First-principles data

Task: estimate the LDA result for Mn2IrGe (F-43m, #216).
Answer: calculated energy band gap 0.00 eV

Q: What does PBEsol give for monoclinic cobalt monogermanide(100) (17.1 Å film)?
A: The calculated energy band gap is 0.00 eV.
As measured, bulk CoGe (P213) has a band gap of 0 eV (metallic, no gap).

Task: estimate the HSE06@PBE result for Na2LiN3O6 (Imm2).
Answer: calculated energy band gap 4.13 eV

Task: estimate the r2SCAN+D3(BJ) result for a free-standing 2D crystal of Sb2SSeTe (R3m, #160) (2 layers).
Answer: calculated energy band gap 0.39 eV

Task: estimate the PBE+D3(BJ) result for a free-standing 2D crystal of Zn2GeP2Cl2 (C2, #5) (1 layer).
Answer: calculated energy band gap 1.15 eV

Q: What does revPBE give for diamond cubic silicon (Fd-3m, #227)?
A: The calculated energy band gap is 0.68 eV.
When it is measured, the band gap is 1.1 eV (diamond structure, 0 K).

Q: What does PBE0@PBE give for the (11-20) surface of Al3PAs2 (P3m1) (4.0 Å film)?
A: The calculated energy band gap is 3.47 eV.

Task: estimate the mBJ result for Sc2AsPO8 (I-4m2, #119).
Answer: calculated energy band gap 5.30 eV

Task: estimate the HSE03 result for zinc-blende magnesium telluride.
Answer: calculated energy band gap 3.06 eV
In the lab, it shows a band gap of 3.5 eV (quoted in the Experimental column of Table 1).

Q: What does HSEsol give for In3Al3P3SbAs2 (Pm, #6)?
A: The calculated energy band gap is 0.58 eV.

Task: estimate the HSE06@PBE result for the (010) surface of Li2HfO3 (C2/c) (4.5 Å film).
Answer: calculated energy band gap 3.60 eV

Task: estimate the HSE06@PBE result for indium(I) iodide (Cmcm, #63).
Answer: calculated energy band gap 1.67 eV

Q: What does LDA give for SiGe7 (P-43m, #215)?
A: The calculated energy band gap is 0.35 eV.

Q: What does HSE06 give for the (11-20) surface of CdHgZn3S5 (R3m) (3.9 Å film)?
A: The calculated energy band gap is 3.18 eV.

Q: What does PBE give for r-boron nitride?
A: The calculated energy band gap is 4.10 eV.
Experiment gives it an optical gap of 5.95 eV (3-layer polytype, 8 K, micro-photoluminescence).

Q: What does HSEsol give for HgZnTe2(11-20) (R3m, #160) (8.9 Å film)?
A: The calculated energy band gap is 1.78 eV.